PBE gives a (11-20) slab of Co2NiSi6 (P-3m1) (7.6 Å thick) an E_surf of 1.57 J/m2. PBE gives Au2PbP2 (Cmcm) a DOS near EF (about ±0.2 eV) of 0.338 states/eV per atom. PBEsol gives ZrTiMoSi6 (P2) a DOS near EF (about ±0.4 eV) of 0.300 states/eV per atom. LDA (VWN) predicts that a free-standing 2D crystal of HfNbSe4 (P2/m) (2L) (remark: doubtful) has a DOS near EF (about ±0.2 eV) of 0.464 states/eV per atom. PBE+D3(BJ) predicts that a free-standing 2D crystal of HfSnSe4 (P2/m) (number of layers: 1) has a ΔEf of -0.70 eV/atom. PBEsol predicts that a (010) slab of VCo2NiSi2 (P21/m) (5.3 Å thick) has an E_surf of 2.73 J/m2. PW91 predicts that double perovskite Cs2AgInF6 (Fm-3m) has a theoretical widest DOS gap near the Fermi level EF of 2.098 eV and a theoretical electronic gap between occupied and empty levels of 2.098 eV. LDA gives a (001) slab of ZnBi (Pbca) (8.2 Å thick) an E_surf of 0.29 J/m2. HSE06 gives the neutral arsenic vacancy (VAs) (site 3 of 5) in Al4BAs5 (Cm) (periodic cell with 30 atoms) (remark: doubtful) a total magnetization of the cell of 0.500 μ_B and a max. atomic spin moment ms of 0.031 μ_B. rev-vdW-DF2 gives a (100) slab of θ-Al2O3 (C2/m) (17.4 Å thick) a theoretical minimum vertical band gap of 4.504 eV. Experiment gives bulk Al2O3 (R-3c) a band gap of 8.8 eV. PBE+D3(BJ) predicts that AlGaF6 (P4/mmm) has a me* of 0.55 m0. r2SCAN predicts that a (100) slab of Sr4As2O (I4/mmm) (4.9 Å thick) has a theoretical minimum vertical band gap of 0.947 eV.